DFT results

crystal, space group, case, method, result, lab value
CoCu, "P4/nmm, No. 129", at a pressure of 10 GPa, DFT (r2SCAN), average volume per atom 10.7 Å³ per atom, -
IrGe, "C2/m, No. 12", -, DFT (PBEsol), θ_D from the mean sound velocity 339.3 K, "IrGe (orthorhombic MnP-type, Pnma): Debye temperature = 158 K (ceramic, calorimetric, low-temperature specific heat fit below 6 K)"